- CaCoF5 in C2/c: the RPA on the spins' coupling (on r²SCAN+U's orbitals) E_AFM − E_FM (RPA) -22 meV per magnetic atom, RPA superexchange coupling across one anion -11.0 meV
- Lu2Mn2O7 in Fd-3m: HSE06 computed electronic band gap 2.8 eV
- ZnBeSi2N4 in Pc, (010) surface: r2SCAN valence band maximum below the vacuum level 5.8 eV
- Mg4ZnO5 in I4/m: r2SCAN density 4.30 g cm⁻³, energy relative to competing phases 17 meV/atom, crystal binding energy relative to isolated atoms 4.94 eV atom⁻¹
- BaCaCoN2 (barium calcium cobalt nitride) in C2/m, monoclinic: r2SCAN formation enthalpy -0.7 eV atom⁻¹
- Ti5O9 in P-1: HSE06 average volume per atom 11 Å3/atom [measured: volume 10.61 Å³/atom (diffraction)]
- PbMg2Cl6 in P-31m: AFQMC on cohesion (with the RPA's size correction) AFQMC atomization energy per atom 3.505 eV atom⁻¹, fraction of the cohesive energy due to electron correlation 30 %
- LaZnSbO in P4/nmm, (103) surface: r2SCAN (remark: may be polar) surface formation energy 0.7 J/m2
- KZnSb (potassium zinc antimonide) in P63/mmc, hexagonal: AFQMC on cohesion (with the RPA's size correction) AFQMC atomization energy per atom 2.16 eV atom⁻¹, fraction of the cohesive energy due to electron correlation 53 %
- NiO in Fm-3m, (100) surface: r²SCAN+U valence band maximum below the vacuum level 5.2 eV [measured: NiO (Fm-3m): ionisation energy 5.4 eV]
- Sc2Ni3Si4 (scandium nickel silicide) in Cmce, orthorhombic, (101) facet, no spin: r2SCAN workfunction 4.3 eV
- Lu3MgCo2 intermetallic in P4/mmm, tetragonal: r2SCAN density 8.93 g cm⁻³, energy relative to competing phases -1 meV/atom, crystal binding energy relative to isolated atoms 4.19 eV atom⁻¹, density of states at the Fermi level 0.41 per eV per atom
- orthorhombic tin(II) tungstate: r2SCAN modulus of rigidity (G) 43.7 GPa, Young's modulus of elasticity 111 GPa
- NaGe2N3 in Cmc21: HSE06 computed electronic band gap 4.0 eV
- Sc3NiC4 (scandium nickel carbide) in Immm, orthorhombic, (114) facet, no spin: r2SCAN workfunction 3.0 eV
- Fe5Al4 in I4/mmm: r2SCAN computed electronic band gap 0.0 eV
- Ta2CrB2 (tantalum chromium boride) in P4/mbm, tetragonal, (201) facet, no spin: r2SCAN surface formation energy 3.5 J/m2
- Tl4SeI2(100) slab in Pbam, orthorhombic: r²SCAN+rVV10 surface formation energy 0.2 J/m2
- NbRh5 intermetallic in Cmmm, orthorhombic: derived from r²SCAN and from the RPA on formation and cohesion (on r²SCAN's orbitals) unsigned error in the DFT E_form relative to RPA 0.025 eV atom⁻¹
- MnPd15Sn4 in P4/mmm: r2SCAN average volume per atom 16 Å3/atom
- ZrTiNi2H6 in Amm2: r2SCAN computed electronic band gap 0.0 eV
- La2Co2Rh3B4 (lanthanum cobalt rhodium boride) in Fmmm, orthorhombic, (111) facet: r2SCAN surface formation energy 1.9 J/m2
- Ca3CoNb2O9 (calcium cobalt niobium oxide) in P21/c, monoclinic: r²SCAN+U density 4.71 g cm⁻³, energy relative to competing phases -20 meV/atom
- NiHf2N2 (nickel hafnium nitride) in I4/mmm, tetragonal: r2SCAN average volume per atom 12 Å3/atom
- w-aluminium nitride: r2SCAN average volume per atom 10 Å3/atom [measured: volume 10.43 Å³/atom (diffraction)]
- CrB-type SrSi in Cmcm: r2SCAN net magnetization 0.0 μB per atom
- Mg2CoH5 (dimagnesium cobalt pentahydride) in P4/nmm, tetragonal: the RPA on a reaction (on r²SCAN's orbitals) RPA mean reaction energy for full H2 release 0.77 eV per molecule
- Ba2NiZn intermetallic in R3m, rhombohedral: r2SCAN formation enthalpy -0.1 eV atom⁻¹
- Pb9TiO11 (lead titanium oxide) in P4, tetragonal: r²SCAN+rVV10 modulus of rigidity (G) 20 GPa, Young's modulus of elasticity 49 GPa
- L10 CoNi(101) slab: r2SCAN surface formation energy 2.3 J/m2
- NdZnAsO in P4/nmm, tetragonal: r2SCAN B_0 79 GPa
- Hf2ZrO in Cc: r2SCAN formation enthalpy -1.5 eV atom⁻¹